crystal & symmetry & case & theory & remark & result & lab value \\
\hline
NiCdF6 & R-3 & neutral nickel interstitial, 32 atoms per supercell & MS2 & - & theoretical largest energy gap near the Fermi level 0.820 eV; theoretical energy separation between the highest filled and lowest empty states 0.000 eV & - \\
RbNa2Bi & Pmmn & - & r2SCAN meta-GGA & - & theoretical largest energy gap near the Fermi level 0.261 eV; theoretical energy separation between the highest filled and lowest empty states 0.261 eV & - \\
AgBiSF2 & Cmcm & Te substituting for S, 1 in 6 & r2SCAN meta-GGA & - & theoretical largest energy gap near the Fermi level 2.434 eV; theoretical energy separation between the highest filled and lowest empty states 2.434 eV & - \\
LiSr2SiO4F & P2_1/m & - & GW (G0W0 from HSE06) & - & theoretical largest energy gap near the Fermi level 7.953 eV; theoretical energy separation between the highest filled and lowest empty states 7.953 eV & - \\
Mg2ZnO3 & Ama2 & substitutional chlorine on the oxygen site (site 1 of 3), substitution level 1/12 & HSE06 hybrid DFT & - & theoretical largest energy gap near the Fermi level 3.429 eV; theoretical energy separation between the highest filled and lowest empty states 0.000 eV & - \\
K6CuSi2O8 & P-1 & S substituting for O (site 3 of 4), 4.17% S & HSE06 hybrid DFT & - & theoretical largest energy gap near the Fermi level 3.116 eV; theoretical energy separation between the highest filled and lowest empty states 3.116 eV; total spin magnetic moment of the cell 3 μ_B; maximum atom-resolved spin moment 0.681 μ_B & - \\
Tl2PbHfS4 & C2/c & neutral S interstitial, 32-atom cell & sX-LDA & - & theoretical largest energy gap near the Fermi level 1.329 eV; theoretical energy separation between the highest filled and lowest empty states 1.329 eV & - \\
Mg3V2O8 & Cmce & Ag substituting for Mg (site 2 of 2), 1 in 6 & DFT-LDA & - & theoretical largest energy gap near the Fermi level 1.826 eV; theoretical energy separation between the highest filled and lowest empty states 0.250 eV & undoped Mg3V2O8 (Cmce): optical gap = 3.85 eV (fundamental absorption boundary, optical absorption) \\
Pt2S3Se & - & Cl substituting for S (site 3 of 3) in a sheet, 1 in 18 & HSE06 hybrid DFT & - & theoretical largest energy gap near the Fermi level 1.974 eV; theoretical energy separation between the highest filled and lowest empty states 0.000 eV & - \\
SrAl4O7 & C2/c & substitutional mercury on the aluminum site (site 1 of 2), substitution level 1/16 & PBEsol+D3 & - & theoretical largest energy gap near the Fermi level 3.279 eV; theoretical energy separation between the highest filled and lowest empty states 0.325 eV & SrAl4O7 (C2/c): optical gap = 5.11 eV (powder, doped with 15% Dy3+, combustion synthesis, UV absorption) \\
InVO4 & Pnc2 & - & r2SCAN meta-GGA & - & theoretical largest energy gap near the Fermi level 2.532 eV; theoretical energy separation between the highest filled and lowest empty states 2.532 eV & - \\
Sr4BiBr5 & C2/m & neutral Br vacancy (site 2 of 3), 30-atom cell & DD-PBE0 & - & theoretical largest energy gap near the Fermi level 1.570 eV; theoretical energy separation between the highest filled and lowest empty states 1.570 eV; total spin magnetic moment of the cell 1 μ_B; maximum atom-resolved spin moment 0.022 μ_B & - \\
Sr2TeBr2 & P-3m1 & - & r2SCAN+rVV10 & - & theoretical largest energy gap near the Fermi level 3.284 eV; theoretical energy separation between the highest filled and lowest empty states 3.284 eV & - \\
HfZrSnSe6 & - & substitutional platinum on the zirconium site in a sheet, substitution level 1/4 & HSE06 hybrid DFT & - & theoretical largest energy gap near the Fermi level 0.984 eV; theoretical energy separation between the highest filled and lowest empty states 0.984 eV & - \\
Ca3ZnO4 & Pmn2_1 & neutral zinc-on-calcium antisite (site 1 of 2), 32 atoms per supercell & DFT-LDA & - & theoretical largest energy gap near the Fermi level 2.065 eV; theoretical energy separation between the highest filled and lowest empty states 2.065 eV & - \\
Ni2SiO4 & Fd-3m & substitutional titanium on the silicon site, substitution level 1/4 & HSE06 hybrid DFT & - & theoretical largest energy gap near the Fermi level 4.396 eV; theoretical energy separation between the highest filled and lowest empty states 4.396 eV; total spin magnetic moment of the cell 16 μ_B; maximum atom-resolved spin moment 1.737 μ_B & - \\
Rb4SSe & P4/mmm & Cl substituting for S, 12.5% Cl & ωB97X & doubtful: the k-mesh, or the interpolation on it, may be too coarse & theoretical largest energy gap near the Fermi level 3.921 eV & - \\
TiI2O7 & Cmc2_1 & - & r2SCAN meta-GGA & - & theoretical largest energy gap near the Fermi level 2.931 eV; theoretical energy separation between the highest filled and lowest empty states 2.931 eV & - \\
NaZnSeH & R-3m & substitutional copper on the zinc site, substitution level 1/8 & HSE06 hybrid DFT & - & theoretical largest energy gap near the Fermi level 1.805 eV; theoretical energy separation between the highest filled and lowest empty states 1.027 eV; total spin magnetic moment of the cell 1 μ_B; maximum atom-resolved spin moment 0.412 μ_B & - \\
VIn2AlO6 & R3 & - & HSE06 hybrid DFT & doubtful & theoretical largest energy gap near the Fermi level 2.363 eV & - \\
SrTe2 & I4/mcm & neutral lithium interstitial, 48 atoms per supercell & r2SCAN meta-GGA & - & theoretical largest energy gap near the Fermi level 0.269 eV; theoretical energy separation between the highest filled and lowest empty states 0.000 eV & - \\
Cd4SSe2Te & Amm2 & substitutional oxygen on the sulfur site, substitution level 1/4 & DD-r2SCANH & - & theoretical largest energy gap near the Fermi level 0.892 eV; theoretical energy separation between the highest filled and lowest empty states 0.892 eV & - \\
VNbO4 & C2/c & neutral vanadium vacancy defect, 24 atoms per supercell & PBEsol+U & - & theoretical largest energy gap near the Fermi level 1.550 eV; theoretical energy separation between the highest filled and lowest empty states 1.550 eV & - \\
Cu2HgI4 & P-42m & - & B3PW91 & doubtful & theoretical largest energy gap near the Fermi level 1.702 eV & Cu2HgI4 (I-42m): band gap = 1.96 eV (film, optical measurement) \\
KMnSbI6 & P312 & neutral antimony-on-iodine antisite, 27 atoms per supercell & HSE06 hybrid DFT & doubtful & theoretical largest energy gap near the Fermi level 1.347 eV; theoretical energy separation between the highest filled and lowest empty states 1.347 eV; total spin magnetic moment of the cell 13 μ_B; maximum atom-resolved spin moment 4.515 μ_B & - \\
YLuNb2O8 & P2 & neutral oxygen vacancy defect (site 4 of 4), 24 atoms per supercell & B1WC & - & theoretical largest energy gap near the Fermi level 3.033 eV; theoretical energy separation between the highest filled and lowest empty states 1.666 eV & - \\
Mg3Zn5S5Se3 & P3m1 & neutral zinc-on-magnesium antisite (site 3 of 3), 48 atoms per supercell & LC-ωPBE & - & theoretical largest energy gap near the Fermi level 7.314 eV; theoretical energy separation between the highest filled and lowest empty states 7.314 eV & - \\
Sr3NiIrO6 & R-3c & - & HSE06 hybrid DFT & - & theoretical largest energy gap near the Fermi level 1.430 eV; theoretical energy separation between the highest filled and lowest empty states 1.410 eV; maximum atom-resolved spin moment 1.736 μ_B & ordered moment = 1.5 μB (rhombohedral chain structure (K4CdCl6-type), for Ni, 2 K, neutron powder diffraction) \\
rhombohedral BiFeO3 & - & substitutional tellurium on the iron site, substitution level 1/8 & MS-PBEl & - & theoretical largest energy gap near the Fermi level 0.663 eV; theoretical energy separation between the highest filled and lowest empty states 0.000 eV & - \\
CoBiAsO5 & P-1 & neutral lithium interstitial, 32 atoms per supercell & HSE06 hybrid DFT & doubtful & theoretical largest energy gap near the Fermi level 0.948 eV & - \\
Mg2C & Fm-3m & substitutional palladium on the magnesium site, x_Pd = 2.5% & TASK & - & theoretical largest energy gap near the Fermi level 1.131 eV; theoretical energy separation between the highest filled and lowest empty states 0.000 eV & - \\
CaAl2O4 & P2_1/m & substitutional manganese on the calcium site, substitution level 1/4 & HSE06 hybrid DFT & - & theoretical largest energy gap near the Fermi level 6.001 eV; theoretical energy separation between the highest filled and lowest empty states 6.001 eV; total spin magnetic moment of the cell 5 μ_B; maximum atom-resolved spin moment 4.499 μ_B & - \\